Simulation summary

Formula & Space group & Case & Method & Remark & Result & experiment \\
\hline
Cs2Hg3Se4 & C2/m, No. 12 & V_Cs^0, supercell size: 36 atoms & DFT (r2SCAN) & - & theoretical width of the largest electronic gap close to EF 1.366 eV; theoretical occupied-unoccupied gap 0.000 eV & undoped Cs2Hg3Se4 (Ibam): optical gap 2.1 eV (at an unstated temperature) \\
Y3Mg2Ga & C2/m, No. 12 & - & hybrid DFT (HSE06) & - & theoretical bandgap energy 0.0 eV & - \\
Li2AgPSe4 & I-42m, No. 121 & - & rMGGAC & - & effective mass of electrons 0.62 m_0 & - \\
La2NBi & P4/nmm & (100) surface, 7.2 Å film & DFT-PBEsol & - & specific surface energy 1.0 J/m^2 & - \\
Zr3TiN4(100) slab & I4/mmm, No. 139 & film thickness 6.7 Å & DFT (LDA) & doubtful & electronic DOS in a window of about ±0.2 eV centered on the Fermi energy 0.399 states/eV per atom & - \\
La2PtAl3 & R-3m, No. 166 & - & hybrid DFT (HSE06) & - & electronic DOS in a window of about ±0.4 eV centered on the Fermi energy 0.471 states/eV per atom & - \\
Ta3V4Sn & P4/mmm, No. 123 & neutral antisite vanadium on the Ta sublattice (site 1 of 3), 32-atom supercell, elemental reference states & DFT-PBEsol & - & E_f 0.1 eV & - \\
TiAl(10-11) slab & R-3m, No. 166 & film thickness 10.0 Å & r2SCAN+D3(BJ)-ATM & - & specific surface energy 1.8 J/m^2 & - \\
ZnP2(100) slab & Pna2_1, No. 33 & film thickness 9.2 Å & PBEsol+D3(BJ) & - & ionisation energy 5.0 eV & - \\
BaScAuTe3 & P2_1/m, No. 11 & - & DFT-PBEsol & - & enthalpy of formation -1.1 eV atom⁻¹ & - \\
In6AlAs6Sb & R3m, No. 160 & - & MS2 & doubtful: it includes the strain energy of another functional's geometry & enthalpy of formation -0.2 eV atom⁻¹ & - \\
PdNi2Al3(110) slab & P4/mmm, No. 123 & film thickness 10.3 Å & DFT-PBEsol & - & electronic DOS in a window of about ±0.2 eV centered on the Fermi energy 0.449 states/eV per atom & - \\